[PBE] MoV in Cmmm: volume per atom = 14.6 A^3/atom
[PBE] cubic Ta6Co16Si7 in Fm-3m: volume per atom = 12.0 A^3/atom
[r2SCAN] TiO2 in P6422: volume per atom = 19.7 A^3/atom; vs expt.: TiO2 (P42/mnm): volume = 10.39 Å³/atom (300 K, diffraction)
[rVV10] trigonal Ge2SbInSe5 in P3m1: volume per atom = 25.7 A^3/atom
[PET-OMat-S (machine-learned potential)] monoclinic TiNiGeSi in Pm, uniaxial strain ∥ [100]: +2%: volume per atom = 14.5 A^3/atom
[PET-OMat-S (machine-learned potential)] rhombohedral Mo3IrO8 in R-3, under biaxial strain of -1.6% in the (0001) plane: volume per atom = 10.5 A^3/atom
[PBEsol] Ga3P2As in P3m1, +2.25% uniaxial strain along [0001]: volume per atom = 21.7 A^3/atom
[rev-vdW-DF2] monoclinic ordered W0.5Mo0.5SSe in Pm, under biaxial strain of -1.5% in the (001) plane: volume per atom = 18.8 A^3/atom
[PET-OMAD-S (machine-learned potential)] orthorhombic Nb5V2C3N4 in Imm2, under biaxial strain of -1.2% in the (001) plane: volume per atom = 10.1 A^3/atom
[LDA] trigonal ordered Cd0.5Zn0.5S0.5Se0.5 in P3m1: volume per atom = 22.5 A^3/atom
[TPSS] tetragonal SrCuGaP2 in I-4m2: volume per atom = 19.2 A^3/atom
[PBEsol] monoclinic HfGeN2 in C2/m: volume per atom = 13.1 A^3/atom